DFT results

| Compound | Symmetry | Case | Method | Remark | Result | experimental value |
|---|---|---|---|---|---|---|
| CoMo5Nb6 | C2/m | neutral V_Mo center (site 2 of 3), supercell of 24 atoms | DFT (r2SCAN) | - | electronic density of states near the Fermi level (within about 0.4 eV) 0.718 states/eV per atom | - |
| B4H16LiY | P-42m | neutral H_i center, supercell of 44 atoms | HLE16 | - | net spin magnetization integrated over the cell 1 μ_B; highest spin moment of any atom 0.415 μ_B | - |
| RhV7 | I4/mmm | (100) surface, film 8.4 angstroms in thickness | r2SCAN+SOC | doubtful: it includes the strain energy of another functional's geometry | γ_surf 2.81 J m⁻² | - |
| LiO | Pnma | (001) surface, film 12.3 angstroms in thickness | hybrid DFT (HSE06) | - | theoretical electronic band gap 3.98 eV | bulk LiO (P63/mmc): optical gap 3.0 eV (powder, 295 K, UV/Vis diffuse reflectance) |
| Ag2Al | P-62m | - | DFT-LDA | - | electronic density of states near the Fermi level (within about 0.4 eV) 0.264 states/eV per atom | - |
| Al | Immm | Ir_Al center, sublattice concentration 1/48 | DFT (PBEsol) | doubtful | energy of substitution -1.92 eV | - |
| CdO | P6_3/m | (10-10) surface, film 4.9 angstroms in thickness | hybrid DFT (HSE06) | - | theoretical electronic band gap 0.56 eV | CdO (Fm-3m): optical gap 2.29 eV (polycrystal, direct, Burstein-shifted, electron concentration 0.9 to 1.6e20 cm-3, photocurrent quantum yield spectra) |
| CdIn2Se4 | Fmm2 | - | HSEsol | - | theoretical widest band gap in the vicinity of the Fermi level 1.680 eV; theoretical E_gap (HOMO-LUMO) 1.680 eV | CdIn2Se4 (phase not stated): band gap 1.55 eV (298 K) |
| GaLa | Cmcm | - | PET-OMAD-S (machine-learned potential) | - | enthalpy of formation -0.63 eV per atom | - |
| RbK5As2 | P3m1 | (11-20) surface, 5.8 Å film | HSEsol | - | valence band maximum below the vacuum level 2.07 eV | - |
| AgAl2Ni3 | P4/mmm | - | PET-OMat-S (machine-learned potential) | - | mean atomic volume 12.7 Å3/atom | - |
| Al4CoMn3 | P4/mmm | Cd_Al center (12-fold site), sublattice concentration 1/16 | DFT (r2SCAN) | - | a 2.780 Å; c lattice constant 13.66 Å; average distance from the impurity site to the 12 nearest atoms 2.759 Å; volume change per atom 2.262 % | - |